| compound | space group | method | volume per atom [Å³/atom] | lab value |
|---|---|---|---|---|
| Hf2OSe3 | No. 164 | r2SCAN+rVV10 | 22 | - |
| ZnZr3 | No. 221 | r2SCAN | 20 | - |
| Na2Zn(SeO4)2·2H2O | P-1 | r2SCAN+rVV10 | 11 | volume 10.91 Å³/atom (diffraction) |
| CdCl4LiTl | No. 36 | r2SCAN | 25 | - |
| CrNaO6Si2 | No. 15 | r2SCAN | 10 | volume 10.46 Å³/atom (diffraction) |
| Mg4Pd7As6 | Im-3m | r2SCAN | 17 | - |
| Li4O5Re | No. 87 | r2SCAN | 9 | - |
| Ba4NaO12Sb3 | No. 229 | PBE | 15 | volume 14.18 Å³/atom (298 K, diffraction) |
| monazite-type O4SeSr | - | r2SCAN | 15 | volume 14.52 Å³/atom (diffraction) |
| NiO4Zn2 | No. 74 | PBE | 11 | - |
| CsH2O9P3 | No. 1 | r2SCAN | 17 | - |
| Bi2OsSc4Sn | No. 123 | r2SCAN | 23 | - |
| FeTcO3 | Pnma | r2SCAN+U | 11 | - |
| AgInP2Se6 | No. 146 | vdW-DF-cx | 24 | AgInP2Se6 (P-31c): volume 24.26 Å³/atom (diffraction) |
| BeCs2O4Si | No. 8 | r2SCAN+rVV10 | 18 | - |
| Li3CeAl6 | P6/mmm | PBE | 19 | - |
| Sb2SnTe4 | No. 166 | vdW-DF3-opt2 | 32 | volume 31.94 Å³/atom (diffraction) |
| MgPbPd2 | No. 225 | r2SCAN | 18 | - |
| CsAgF3 | Pm-3m | r2SCAN+rVV10 | 17 | CsAgF3 (I4/mcm): volume 17.94 Å³/atom (diffraction) |
| B2CoCr | No. 26 | PBE | 8 | - |
| S4SiSr2 | No. 11 | r2SCAN | 25 | - |
| Cl3CsPb | No. 63 | r2SCAN+rVV10 | 33 | Cl3CsPb (Pm-3m): volume 35.22 Å³/atom (diffraction) |
| Ba3Fe2O7 | No. 11 | r2SCAN+U | 15 | - |
| Ge2Ru2Tb | No. 139 | PBE | 18 | volume 17.60 Å³/atom (diffraction) |
| ScNbNi2Sn2 | P-4m2 | r2SCAN | 18 | - |
| CsIn5S8 | C2/m | r2SCAN | 24 | - |
| CdI2-type Se2Sn | - | r2SCAN+rVV10 | 26 | volume 25.74 Å³/atom (diffraction) |
| Al2CaO8Si2 | No. 165 | r2SCAN | 13 | Al2CaO8Si2 (P-1): volume 12.85 Å³/atom (diffraction) |
| Ni2Ga2Sn | P-3m1 | PBE | 16 | - |
| Cl7Na3U | No. 186 | r2SCAN+rVV10 | 25 | - |
| PbRbTe3Tl | No. 63 | r2SCAN+rVV10 | 37 | - |
| Au2O3 | No. 43 | r2SCAN | 13 | volume 12.95 Å³/atom (diffraction) |